{"formula": "ordered Cd0.75Mg0.25S", "sg": "Amm2, No. 38", "xc": "GGA-PBEsol", "calculated minimum direct band gap [eV]": 1.435}
{"formula": "In2YNaCl6", "sg": "R3, No. 146", "case": "same cell size and shape as NaScIn2Cl6", "xc": "GW (G0W0 from HSE06)", "calculated minimum direct band gap [eV]": 5.737}
{"formula": "AgC2N3 (silver dicyanamide)", "sg": "Pnma, No. 62", "case": "uniaxial strain ε = -1% along [001]", "xc": "GAM", "calculated minimum direct band gap [eV]": 3.933}
{"formula": "Cd2Zn2SeTe3", "sg": "Cm", "case": "on the lattice of Mg2Zn2SeTe3", "xc": "DD-r²SCANH", "calculated minimum direct band gap [eV]": 1.818}
{"formula": "Ba2ZrPbO6", "sg": "Fm-3m", "case": "-1% uniaxial strain along [111]", "xc": "WC", "calculated minimum direct band gap [eV]": 2.486}
{"formula": "HfZr2SiO8", "sg": "I-42m", "xc": "GGA-PBEsol", "calculated minimum direct band gap [eV]": 4.452}
{"formula": "Pt2P3N", "sg": "P21", "case": "-1.5% uniaxial strain along [010]", "xc": "HSE", "calculated minimum direct band gap [eV]": 1.354}
{"formula": "PbLaNaSeTe2", "sg": "Cmcm", "xc": "GGA-PBEsol", "calculated minimum direct band gap [eV]": 1.248}
{"formula": "NS2", "sg": "Im-3, No. 204", "xc": "HSE06+D3(BJ)", "calculated minimum direct band gap [eV]": 1.009}
{"formula": "CaGa2O4 (calcium gallate)", "sg": "Cmcm, No. 63", "case": "same cell size and shape as CaIn2O4", "xc": "DSH", "calculated minimum direct band gap [eV]": 3.788}
{"formula": "HfSnO4", "sg": "P21/m", "xc": "sX-LDA", "calculated minimum direct band gap [eV]": 4.543}
{"formula": "Mg2BaCs2S4", "sg": "C2/m, No. 12", "xc": "r²SCAN+D3(BJ)-ATM", "calculated minimum direct band gap [eV]": 3.096}
{"formula": "GaIn4PAs4", "sg": "Imm2, No. 44", "case": "uniaxial [010] strain of -2.4%, laterally clamped", "xc": "HSE", "calculated minimum direct band gap [eV]": 0.669, "strain energy per atom [meV atom⁻¹]": 5.689, "σ_uniaxial (tensile > 0) [GPa]": -2.891}
{"formula": "BiSbSeTe2", "sg": "P2/m, No. 10", "case": "uniaxial strain ε = -0.75% along [010]", "xc": "r²SCAN+rVV10", "calculated minimum direct band gap [eV]": 0.338}
{"formula": "ordered Mg0.8Zn0.2O", "sg": "I4/m, No. 87", "xc": "HSE", "calculated minimum direct band gap [eV]": 5.729}
{"formula": "Ga3Al2As4Sb", "sg": "Cm", "xc": "AK13", "calculated minimum direct band gap [eV]": 1.575}
{"formula": "TiNBr (titanium nitride bromide)", "sg": "Pmmn, No. 59", "case": "same cell size and shape as HfNBr", "xc": "rev-vdW-DF2", "calculated minimum direct band gap [eV]": 0.425}
{"formula": "Al3AgAs2Se2", "sg": "P-4m2, No. 115", "xc": "GGA-PBEsol", "calculated minimum direct band gap [eV]": 1.004}
{"formula": "ordered Al0.5In0.5N", "sg": "Pmc21, No. 26", "xc": "HSE", "calculated minimum direct band gap [eV]": 2.515, "experimental value": "Al0.5In0.5N (alloy, wurtzite, P63mc): optical gap = 2.56 eV (film, sputtered on sapphire, degenerate n-type 10^20-10^21 cm-3, Burstein-Moss shifted)"}
{"formula": "AlB5N6", "sg": "R3, No. 146", "xc": "DFT-LDA", "calculated minimum direct band gap [eV]": 5.396}
{"formula": "SnCaF6", "sg": "P312, No. 149", "case": "16 GPa", "xc": "HSE", "calculated minimum direct band gap [eV]": 8.285}
{"formula": "GaIn2F5", "sg": "I4mm, No. 107", "xc": "HSE", "calculated minimum direct band gap [eV]": 3.496}
{"formula": "half-Heusler TiIrSb", "sg": "F-43m", "case": "+1.2% uniaxial strain along [110]", "xc": "DD-RSH-CAM", "calculated minimum direct band gap [eV]": 2.326, "experimental value": "unstrained TiIrSb (F-43m): smallest direct gap = 2.4 eV (powder, diffuse reflectance)"}
{"formula": "GeBi2SeTe3", "sg": "R3m, No. 160", "xc": "HISS", "calculated minimum direct band gap [eV]": 0.330}
{"formula": "GeFBr", "sg": "Pmn21, No. 31", "xc": "HLE17", "calculated minimum direct band gap [eV]": 4.003}
{"formula": "ZnYPO", "sg": "P4/nmm, No. 129", "xc": "TASK", "calculated minimum direct band gap [eV]": 2.061}
{"formula": "IrTaSi", "sg": "F-43m, No. 216", "xc": "HSE", "calculated minimum direct band gap [eV]": 2.272, "hole effective mass (harmonic mean over directions) [m_e]": 0.635, "G_VRH [GPa]": 101.3, "isotropic Young's modulus in the Voigt–Reuss–Hill (VRH) scheme [GPa]": 266.2, "elastic modulus C11 [GPa]": 337.6, "elastic modulus C12 [GPa]": 187.2}
{"formula": "Ga2Si2O7", "sg": "C2/m, No. 12", "xc": "HSE", "calculated minimum direct band gap [eV]": 5.737}
{"formula": "BaB2SiO6", "sg": "R-3", "xc": "GGA-PBEsol", "calculated minimum direct band gap [eV]": 4.955}
{"formula": "Al2Ga2PN3", "sg": "Pmm2, No. 25", "xc": "HISS", "calculated minimum direct band gap [eV]": 1.024}
{"formula": "PbAg2Cl4", "sg": "C2/m, No. 12", "xc": "DD-RSH-CAM", "calculated minimum direct band gap [eV]": 5.298}
{"formula": "Ge2C3", "sg": "C2/m", "xc": "HSE", "remark": "doubtful: two programs disagree under PBEsol", "calculated minimum direct band gap [eV]": 1.529}